| Formula | Symmetry | System | Method | Volume per atom [Å³ per atom] | experiment |
|---|---|---|---|---|---|
| K2TaNbO6 | R3m | - | DFT-PBE | 13 | - |
| L12 AuAg₃ | Pm3̄m, #221 | - | PET-OMat-S (machine-learned potential) | 18 | - |
| CaSrNb₂O₆ | P4/mmm, #123 | - | MACE-MPA-0 (machine-learned potential) | 13 | - |
| copper cadmium tin selenide | P3̄m1, #164 | P = 5 GPa | DFT-PBEsol | 24 | Cu2CdSnSe4 (I-42m) at ambient pressure: volume 24.26 Å³/atom (diffraction) |
| ordered Si₀.₅Ge₀.₅ | R3̄m, #166 | +1% [0001] uniaxial strain | GFN1-xTB (tight binding) | 23 | - |
| Hf₂Y | R3̄m, #166 | - | PET-MAD-S 1.6 (machine-learned potential) | 25 | - |
| Ti₂NbVS₈ | Pmmm, #47 | - | DFT-PBEsol | 19 | - |
| nickel | - | - | DFT-PBEsol | 10 | volume 10.94 Å³/atom (diffraction) |